Zn$_5$BeSe$_4$Br$_4$ (P$\bar{4}$2m, No. 111) was studied in G₀W₀@r2SCAN (with r2SCAN's spin-orbit coupling added), where its theoretical spin-orbit-corrected G0W0 minimum direct gap equals 4.07 eV and its theoretical ΔE$_g$ (direct minus fundamental, SOC-corrected G0W0) equals 0.00 eV. Within HSE06, on the structure from r2SCAN+U, PbVO$_3$ (P2$_1$/m, No. 11) is found to have an ε$_∞$ (HSE06) of 4.87. Within r2SCAN, of the electrons alone, at long wavelengths, MgAl$_2$GeN$_4$ (Pmn2$_1$, No. 31) is found to have a birefringence of 0.044 and an optical index n of 2.100. Experimentally, Mg3Bi2 (P-3m1) has a shear modulus of 13.4 GPa (resonant ultrasound spectroscopy) and a Young's modulus of 36 GPa (by resonant ultrasound spectroscopy). Within DFT (r2SCAN), Mg$_3$Bi$_2$ (P4$_2$/nmc, No. 137) is found to have a shear modulus μ of 18 GPa and an elastic modulus (E) of 45 GPa. The (010) surface of Sn3GeO8 (Immm) was studied in DFT (r2SCAN), where its E$_{surf}$ equals 1.23 J/m^2. Within DFT (r2SCAN), the MoReSi$_2$(201) surface (P2$_1$, No. 4) is found to have a WF of 4.54 eV. Te$_3$Se (C2/m, No. 12) was studied in r2SCAN+rVV10, where its volume equals 29.6 A^3/atom. Within DFT (r2SCAN), beta-PrIr₂Si₂ is found to have a ΔE$_f$ of -1.10 eV atom⁻¹. PbSe (I4$_1$/amd, No. 141) (carriers: electrons) was studied in HSE06 with spin-orbit coupling where it matters, at 300 K, where its HSE06 electron DOS mass equals 0.61 m_0. Within DFT (PBEsol), Ga$_2$OF$_4$ (Cc, No. 9) is found to have a bulk modulus K of 95 GPa. AlCrV$_2$O$_8$ (P$\bar{1}$, No. 2) was studied in derived from displacements and Berry phases for the dielectric response (r2SCAN+U), where its frequency of the softest polar mode equals 154 cm⁻¹. Within Boltzmann equation in r2SCAN, AgScSi$_2$O$_6$ (C2/c, No. 15) (temperature: 300) is found to have a mean κ$_{lat}$ at room temperature obtained by solving the phonon Boltzmann equation with r2SCAN force constants of 3.29 W/m-K, a lattice thermal conductivity along the least conductive direction at room temperature (BTE, r2SCAN) of 2.53 W/m-K, a κ$_{ph}$ anisotropy ratio (max/min, 300 K, r2SCAN-BTE) of 1.84, a mean fractional phonon linewidth ⟨Γ/ω⟩ at room temperature from r²SCAN of 2.1 % and a coherence fraction κ$_C$/(κ$_P$ + κ$_C$) at room temperature from r2SCAN BTE calculations of 15.08 %. Within DFT (PBEsol), the (211) surface of MgHg2 (I4/mmm) is found to have a WF of 4.10 eV. TiW5Re2 (R-3m) was studied in r2SCAN, for the best-conducting or the mean polarisation (remark: above a zero of ε1 at 1.84 eV that is too damped to count), where its energy of the lowest-lying plasmon mode for the most conducting or the mean polarization equals 16.01 eV. Ge11S14 (Amm2) was studied in r2SCAN+D4 with independent particles and HSE06's gap, at long wavelengths, where its zero-frequency birefringence at the independent-particle level equals 0.239 and its zero-frequency IPA refractive index n(0) equals 2.54. Rb$_2$Te$_2$ (Pbam, No. 55) was studied in r2SCAN+rVV10, where its ΔE$_f$ equals -1.01 eV atom⁻¹. AlWOF5 (I4/m) was studied in r2SCAN+U (remark: the magnetic order is undecided), where its site magnetic moment (max.) equals 1.20 Bohr magnetons, its magnetic polarization J equals 0.22 T and its min(E$_{non}$-FM) − E$_{FM}$ equals 0.0 meV per magnetic atom. In experiments on BiScO3 (C2), the volume is 13.73 Å³/atom (diffraction). Within hybrid DFT (HSE06), BiScO$_3$ (Pna2$_1$, No. 33) is found to have a volume of 13.5 A^3/atom. SrCaCr(PO$_4$)$_2$ (P$\bar{1}$, No. 2) was studied in r2SCAN+U, where its ΔE$_f$ equals -2.92 eV atom⁻¹. Within Boltzmann equation in PET-OMat, on a structure that the potential relaxed and DFT didn't, FeThTe (F$\bar{4}$3m, No. 216) (temperature: 300) is found to have an average fractional linewidth Γ/ω at room temperature from the phonon BTE with an ML potential of 31.92 %. Rb$_2$PrInCl$_6$ (P2$_1$/c, No. 14) was studied in hybrid DFT (HSE06) (remark: 4f levels left out), where its theoretical lowest direct bandgap equals 4.15 eV. Within DFT (r2SCAN), Re3CO (P-3m1) is found to have a volume of 11.9 A^3/atom. Within r2SCAN+rVV10, Y$_4$N$_3$S (R$\bar{3}$m, No. 166) is found to have a theoretical VBM–CBM gap of 0.00 eV. LaAsSe (Pnma, No. 62) was studied in r2SCAN+rVV10, where its bulk modulus K equals 72 GPa. Cs2NiInO4 (Cmc21) was studied in r2SCAN+U, where its theoretical VBM–CBM gap equals 2.09 eV. Within DFT (r2SCAN), VS$_2$ (I$\bar{4}$2d, No. 122) is found to have a shear modulus μ of 11 GPa and an elastic modulus (E) of 25 GPa. Within DFT (r2SCAN), Pt$_7$Al$_3$O$_6$ (P3m1, No. 156) is found to have a net spin moment of 0.00 μ_B/atom. Within r2SCAN+rVV10, AuS (C2/m, No. 12) is found to have a shear modulus μ of 13 GPa and an elastic modulus (E) of 34 GPa. In$_2$Al$_3$Sb$_5$ (C2, No. 5) (temperature: 300, bands: hse06, carriers: electrons, doping: 19) was studied in phonons at Γ and the response to a field (r2SCAN+rVV10), where its zero-frequency dielectric constant ε(0) given to AMSET equals 13.2 and its effective polar optical phonon energy equals 26 meV. Within r2SCAN+U, high-pressure orthorhombic WO$_2$ (temperature: 300, grain: 50) is found to have a phonon thermal conductivity in the c direction at room temperature from the BTE with r2SCAN+U force constants of 20.62 W/m-K and a normalised phonon thermal conductivity κ$_{ph}$/κ$_{ph}$,bulk at grain size d = 50 nm and T = 300 K (r2SCAN+U) of 28 %. Within Boltzmann equation in PET-MAD, on a structure that the potential relaxed and DFT didn't, CdZn2As2 (I41/acd) (temperature: 300) is found to have an average fractional linewidth Γ/ω at room temperature from the phonon BTE with an ML potential of 27.01 %. Within DFT (r2SCAN), the La$_7$Pt$_3$(10$\bar{1}$0) surface (P6$_3$mc, No. 186) is found to have a WF of 2.56 eV.